DFT results

Ag2CsF6Rb (space group I422, no. 97); DFT-PBEsol; volume 17 Å³ per atom
Y2TaNbO8 (space group P1); r²SCAN+D3(BJ)-ATM; volume 12 Å³ per atom
KMgSb (space group P63mc); DFT-PBEsol; volume 39 Å³ per atom; vs expt.: KMgSb (P4/nmm): volume = 31.65 Å³/atom (diffraction)
Co6TaTi (space group P4/mmm, no. 123); PET-OMat-S (machine-learned potential); volume 12 Å³ per atom
hcp Ag; SCC-DFTB (tight binding); volume 19 Å³ per atom; vs expt.: volume = 17.81 Å³/atom (diffraction)
BaSrHf2O6 (space group I-42m); SevenNet-0 (machine-learned potential); volume 14 Å³ per atom
HO3PSn (space group Cc, no. 9); r²SCAN+rVV10; volume 14 Å³ per atom; vs expt.: volume = 14.62 Å³/atom (295 K, diffraction)
HfN3Ti2 (space group P-3m1, no. 164); DFT-PBE; volume 10 Å³ per atom
CaI2 (space group Pnnm); DFT-r2SCAN; volume 42 Å³ per atom
In4N3P (space group P-43m, no. 215); PET-OMAD-S (machine-learned potential); volume 18 Å³ per atom
B1 HLi; DFT-PBEsol; volume 8 Å³ per atom; vs expt.: volume = 8.45 Å³/atom (diffraction)
SnGeF4 (space group P21); rVV10; volume 16 Å³ per atom
L10 CuNi; DFT (LDA); volume 10 Å³ per atom
C5Hf8N (space group C222, no. 21); PET-OMat-S (machine-learned potential); volume 14 Å³ per atom
O3Sc2 (space group R-3c, no. 167); rigid-ion Morse (force field); volume 12 Å³ per atom; vs expt.: O3Sc2 (Ia-3): volume = 11.80 Å³/atom (diffraction)
ordered Sn0.5Ge0.5O2 (space group I41/a, no. 88); DFT-PBE; volume 11 Å³ per atom